Simulation summary

Experiment gives GaAlO3 (alloy, R-3c) a band gap of 6.45 eV (film, XPS energy-loss onset). HSE06@PBE gives β-GaAlO3 a theoretical minimum direct energy gap of 5.133 eV. LDA (VWN) predicts that Ca3PbF8 (calcium lead fluoride) in Pm-3m, cubic has a theoretical minimum direct energy gap of 5.465 eV. PBEsol0 predicts that PbCdSeTe in R3m, rhombohedral (-0.8% axial strain in the [0001] direction) has a theoretical minimum direct energy gap of 1.794 eV. Experimentally, unstrained PbSe (rocksalt, Fm-3m) has a smallest direct gap of 0.29 eV (300 K, direct). GW (G0W0 from PBEsol) gives rock-salt PbSe in Fm-3m, cubic (+3% [110] uniaxial strain, lateral dimensions fixed) a theoretical minimum direct energy gap of 0.760 eV. LAK gives ordered Si0.5Ge0.375Sn0.125 in Pmm2, orthorhombic a theoretical minimum direct energy gap of 0.563 eV. DFT (PBEsol) gives delafossite AgAlO2 in R-3m (-1.2% uniaxial strain along [0001]) a theoretical minimum direct energy gap of 2.808 eV. vdW-DF-cx gives Ag2ZnSnS4 in I-4 a theoretical minimum direct energy gap of 0.429 eV. Measurements on unstrained GaN (wurtzite, P63mc) find a band gap of 3.51 eV (2 K). HSE06@PBE gives hexagonal GaN (+3% equibiaxial strain in (0001), other strain components zero) a theoretical minimum direct energy gap of 2.690 eV. PBE0 gives ordered CdS0.5Se0.5 in P3m1, trigonal (-3.6% equibiaxial strain in (0001), other strain components zero) a theoretical minimum direct energy gap of 2.168 eV. HSE06@PBE predicts that Y2SiWO8 in I-4 (+1% uniaxial strain along [001]) has a theoretical minimum direct energy gap of 4.871 eV. rev-vdW-DF2 gives ordered W0.75Mo0.25O3 in I4mm, tetragonal a theoretical minimum direct energy gap of 0.311 eV. PBE0@PBE gives BaCdTe2 (barium cadmium telluride) in R-3m, rhombohedral (at 6 GPa) a theoretical minimum direct energy gap of 2.634 eV.